Simulation summary

Task: estimate the GGA-PBE result for the (100) surface plane of TaVN$_{2}$ (tantalum vanadium nitride) (Imm2) (film thickness 7.2 Å).
Answer: work function 4.27 eV

Task: estimate the AM05 result for CCOC (I4/mmm) (remark: doubtful: it includes the strain energy of another functional's geometry).
Answer: formation energy -2.09 eV/atom

Task: estimate the GGA-PBEsol result for the (100) surface plane of RuNiGe$_{2}$ (ruthenium nickel germanide) (P2$_{1}$) (film thickness 4.7 Å).
Answer: surface energy 1.64 J/m2

Q: What does GGA-PBE give for the (010) surface plane of Ta-Mo compound TaMo$_{4}$ (Fmmm) (film thickness 8.9 Å) (remark: doubtful: it includes the strain energy of another functional's geometry)?
A: The surface energy is 2.70 J/m2.

Q: What does HSE give for a sheet of ZrSn3Se8 (P-3m1) (1 layer)?
A: The calculated band gap is 0.95 eV.

Task: estimate the PBE+D3 result for a two-dimensional (2D) nanosheet of indium(II) telluride.
Answer: calculated band gap 1.29 eV

Task: estimate the GGA-PBE result for Al$_{6}$Ga$_{2}$PAs$_{7}$ (Cm).
Answer: density 3.827 g/cm³, mean distance to the nearest neighbour 2.457 Å, lattice constant a 13.38 Å, lattice constant b 4.037 Å, lattice constant c 13.98 Å and β of the conventional cell 100.0 °

Task: estimate the r²SCAN result for the Ni-Au-Cu-In compound NiAuCu$_{2}$In$_{2}$ (P3m1).
Answer: density of states within about 0.2 eV of the Fermi level 0.279 states/eV per atom

Task: estimate the PBE+D3 result for a two-dimensional (2D) nanosheet of beta-gallium monosulfide (number of layers: 3).
Answer: electron affinity 4.01 eV

Task: estimate the GGA-PBE result for the point defect $\mathrm{V_{Ge}}$ (q = 0) (site 1 of 4) in Ge$_{4}$Si (C2/m) (Si-rich environment, 30 atoms per supercell).
Answer: formation energy 2.60 eV

Q: What does BLYP give for the point defect $\mathrm{V_{Ba}}$ (q = 0) (site 2 of 2) in 4H-barium manganese trioxide (P6$_{3}$/mmc) (40-atom supercell, referenced to the pure elements) (remark: not the ground state; doubtful: it includes the strain energy of another functional's geometry)?
A: The formation energy is 7.72 eV.

Task: estimate the SevenNet-0 (machine-learned potential) result for the (100) surface plane of HfWTe$_{8}$ (hafnium tungsten telluride) (P422) (film thickness 6.6 Å).
Answer: surface energy -0.02 J/m2

As measured, NaCrSe2 (R-3m) has an ordered moment of 2.3 μB (for Cr, neutron diffraction).
Task: estimate the PBEsol+U result for NaCrSe$_{2}$ (sodium chromium selenide) (R-3m).
Answer: largest spin moment on one atom 3.375 μB

Task: estimate the DFT-LDA result for Ti substituting for Na in NaBi (P4/mmm) (1 in 16).
Answer: density of states within about 0.4 eV of the Fermi level 0.414 states/eV per atom, spin polarisation near the Fermi level 13.98 %, net spin moment of the cell 0.726 μB and largest spin moment on one atom 0.810 μB

Task: estimate the GGA-PBEsol result for CrB-type nickel monoboride(100) surface (film thickness 5.8 Å).
Answer: mean distance to the nearest neighbour 1.872 Å, distance between the film's outermost nuclei 4.504 Å and shortest distance between two atoms 1.580 Å

Q: What does PBE+D4 give for Cs$_{2}$O$_{6}$BrCl(010) surface (Cm) (film thickness 12.8 Å) (remark: doubtful: it includes the strain energy of another functional's geometry)?
A: The surface energy is 0.24 J/m2.

Task: estimate the r²SCAN result for the (110) surface plane of Ru-Pt-Ni compound Ru$_{2}$PtNi (P4mm) (film thickness 7.6 Å).
Answer: density of states within about 0.2 eV of the Fermi level 1.280 states/eV per atom

Q: What does GGA-PBEsol give for α-trilithium nitride(10-10) surface (film thickness 15.6 Å)?
A: The ionization potential is 2.80 eV.

Task: estimate the GGA-PBEsol result for Ta2TiC3 (C2/m).
Answer: calculated band gap 0.00 eV

Task: estimate the r²SCAN+rVV10 result for a sheet of Janus SnSSe (P3m1) (1 layer) (remark: doubtful).
Answer: electron affinity 5.41 eV

Q: What does GGA-PBE give for the (100) surface of Si5C (I-4m2) (3.6 Å film, hydrogen-capped)?
A: The calculated band gap is 0.97 eV.

Q: What does GGA-PBEsol give for protactinium dicarbide (I4/mmm)?
A: The volume is 12.9 Å³/atom.

In the lab, Cs2SnI6 (Fm-3m) shows an ionisation energy of 5.94 eV (powder, 300 K, UPS).
Task: estimate the r²SCAN result for the (111) surface plane of cesium hexaiodostannate(IV) (Fm-3m) (film thickness 7.0 Å).
Answer: ionization potential 6.06 eV

Q: What does PBE+D3(BJ) give for a two-dimensional (2D) nanosheet of Sn$_{4}$S$_{5}$Se$_{3}$ (P3m1) (1 monolayer)?
A: The formation energy is -0.37 eV/atom.